Crystal; Space group; System; Method; Remark; Result; measured
Y9Sc2InN12; C2/m, No. 12; -; PBEsol; doubtful: it includes the strain energy of another functional's geometry; energy of formation -1.7 eV per atom; -
AuYS2; P3m1, No. 156; (11-20)-oriented surface, 11.0 Å film; r2SCAN; doubtful: the cells may differ in a second way, such as a distortion that only some of them made, so their differences needn't come from the stated change; surface energy 0.1 J/m²; -
BAlSb2; R3m, No. 160; (11-20)-oriented surface, 6.1 Å film; PBE; -; density of states within about 0.2 eV of the Fermi level 0.259 states/eV per atom; -
TiNbB2; Amm2, No. 38; Zr_Ti, 1 in 7; PBEsol; doubtful: it relaxed to a cell whose proportions differ from the given one's by over 8%; density of states within about 0.4 eV of the Fermi level 0.420 states/eV per atom; -
ruthenium (Ru); Fm-3m, No. 225; -; PBEsol; -; "density of states within about 0.2 eV of the Fermi level 1.104 states/eV per atom; mean Fermi velocity 6.656 10⁵ m/s"; -
Fe2CoNi; Pmmm, No. 47; (110)-oriented surface, 4.1 Å film; EAM (force field); -; surface energy 1.6 J/m²; -
orthorhombic magnesium silicon nitride; Pna21, No. 33; -; PBE; -; computed band gap 4.2 eV; band gap = 5.6 eV (wurtzite-type superstructure, orthorhombic, powder, X-ray absorption and emission spectroscopy)
Al2InGa3As4N2; Cm; -; PBE; -; mean electron mass 0.08 electron masses; -